Simulation summary

compound & space group & functional & result & observed \\
\hline
BaAg3Si2 & #12 & r²SCAN & formation energy per atom -0.17 eV/atom & - \\
Na2PuBr5 & #63 & r2SCAN+U & volume 36.7 Å³/atom & - \\
SrAg2O2 & I41/amd & r²SCAN & effective mass of electrons 0.84 m_e & - \\
CuInGa & #216 & r²SCAN & electronic DOS at the Fermi energy 0.31 per eV per atom & - \\
Cs3KCd2Br8 & P-3m1 & r2SCAN+rVV10 & hole effective mass in the ab plane 2.4 m_e; effective hole mass along the crystallographic c axis 13 m_e & - \\
NiIrZnSn & #216 & r²SCAN & ε″ (interband, 0.5 eV) 37; ε″ (interband, 0.75 eV) 13; ε″ (interband, 1 eV) 10; ε″ (interband, 1.25 eV) 10; ε″ (interband, 1.5 eV) 11; ε″ (interband, 2 eV) 12 & - \\
SnSb4Se7 & #11 & r2SCAN+rVV10 & valence-band separation Ev1 − Ev2 0.40 eV & - \\
Ba2Eu2ZnPtO8 & Pnma & r²SCAN & volume 14.3 Å³/atom & volume = 14.32 Å³/atom (diffraction) \\